Calculated properties

Calculations on a (111)-oriented surface of Rb2SbCl6 [#225] (17.5 Å slab) with DFT-PBEsol yield a density of states within about 0.2 eV of the Fermi level of 0.360 states/eV per atom.
With DFT (r2SCAN), we obtain for a neutral Cd vacancy in CdHgSSe [P3m1] (36-atom cell) (remark: doubtful: the moment doesn't fit the electron count, so bands are partly filled on this k-mesh) a net spin moment of the cell of 0.743 μB and a largest spin moment on one atom of 0.112 μB.
With PET-OMat-S (machine-learned potential), we obtain for Fe2CoNi [#123] a shear modulus (Hill average) of 57.27 GPa, a Young's modulus (Hill average) of 152.7 GPa, an elastic constant C11 of 263.3 GPa, an elastic constant C12 of 43.78 GPa, an elastic constant C13 of 138.1 GPa and an elastic constant C33 of 211.0 GPa.
Calculations on In substituting for Mo (next to 6 Se) in W2Mo2Se7Te [P3m1] (1 in 6) with PBE+D3(BJ) yield a lattice constant a of 3.343 Å, a lattice constant c of 25.73 Å, a mean distance from the doped site to its 6 nearest neighbours of 2.745 Å and a change in volume per atom of 2.132 %.
In the lab, bulk PbBr2 (Pnma) shows a band gap of 4.23 eV (from exciton spectrum). Calculations on a (100)-oriented surface of PbBr2 (lead bromide) [#136] (7.0 Å slab) with HSE06@PBE (remark: doubtful: the step to a band edge, which was taken from another method's bands, may not hold here) yield a computed smallest direct gap of 4.058 eV.
Calculations on ZrTiSi2 [#11] (biaxially strained by +1% in the ordered crystal's own (100) plane) with DFT-PBE yield a lattice constant a of 5.156 Å, a lattice constant b of 3.761 Å and a lattice constant c of 6.879 Å.
When undoped HfO2 (monoclinic, P21/c) is measured, the band gap is 6.0 eV (approximate). With DFT-PBEsol, we obtain for a neutral H interstitial defect in HfO2 (hafnium oxide) [#29] (24-site supercell) a computed widest gap near the Fermi level of 4.297 eV and a computed gap between filled and empty levels of 0.000 eV.
Calculations on a (111)-oriented surface of Cs2TeI6 (cesium tellurium iodide) [#225] (6.7 Å slab) with DFT (LDA) yield an electron affinity of 4.4 eV.
Calculations on a neutral Sn vacancy in SnSi3 [P3m1] (36-atom cell) with mBJ yield a computed gap between filled and empty levels of 0.000 eV.
With DFT-PBEsol, we obtain for the neutral Bi self-interstitial in CaZnBiF [#129] (supercell size: 32 atoms, reference: pure elements) (remark: doubtful) a formation energy of 2.7 eV.
Calculations on a neutral Pb vacancy (site 2 of 2) in PbSiGe2 [P1] (32-atom cell) with DFT-PBE (remark: doubtful: it relaxed to a cell whose proportions differ from the given one's by over 8%) yield a density of states within about 0.4 eV of the Fermi level of 0.303 states/eV per atom.
With DFT-PBEsol, we obtain for a neutral Nb vacancy in Nb2SC MAX phase (32-site supercell) a mean outward shift of the defect site's first shell of neighbours of -0.042 Å and a largest shift of a host atom of 0.088 Å.
Calculations on a neutral Se-on-S antisite defect (site 3 of 3) in In4S5Se [#5] (supercell size: 40 atoms, reference: pure elements) with DFT-PBE (remark: doubtful: it includes the strain energy of another functional's geometry) yield a formation energy of 0.3 eV.
Calculations on fergusonite YNbO4 [C2/c] with DFT-PBEsol yield a bulk modulus of 154 GPa.
Calculations on a (100)-oriented surface of GeTiO4 [#65] (13.0 Å slab) with DFT-PBE yield a mean distance to the nearest neighbour of 1.865 Å, a distance between the film's outermost nuclei of 12.43 Å and a shortest distance between two atoms of 1.808 Å.
Calculations on Ru2GaP [#4] with DFT-PBE (remark: doubtful: so small a gap may close between the k-points) yield a computed band gap of 0.0 eV.
With PBE+D3(BJ), we obtain for Sn2SSeTe2 [#156] a lattice constant a of 3.913 Å and a lattice constant c of 12.35 Å.
Calculations on a neutral Ru vacancy in TiRuO4 [P-421m] (24-atom cell, from the pure elements) with rSCAN (remark: doubtful: it includes the strain energy of another functional's geometry) yield a formation energy of 5.1 eV.
In the lab, CaCuP (hexagonal, planar Cu-P sheets, P63/mmc) shows an optical gap of 2.5 eV (film, optical transmission and reflection). Calculations on a (11-20)-oriented surface of CaCuP [#194] (6.1 Å slab) with rev-vdW-DF2 yield a computed band gap of 0.5 eV.
Calculations on a (010)-oriented surface of In3GaAs2Sb2 [#8] (4.4 Å slab) with DFT (r2SCAN) yield an electron affinity of 3.7 eV.
Calculations on a sheet of In2Te2S with DFT-PBE yield a work function of 5.2 eV.
Calculations on Lu2IrAgBi2 [#160] with DFT-PBE yield a density of states within about 0.4 eV of the Fermi level of 0.132 states/eV per atom.
Calculations on a sheet of BiSbSe3 [R3m] (2 layers) with MACE-MPA-0+D3(BJ) (machine-learned potential) yield a cleavage energy of 0.4 J/m².
With DFT-PBEsol, we obtain for the (11-20) surface of GeSiCSn [P3m1] (7.4 Å film) a mean distance to the nearest neighbour of 2.046 Å, a distance between the film's outermost nuclei of 6.872 Å and a shortest distance between two atoms of 1.776 Å.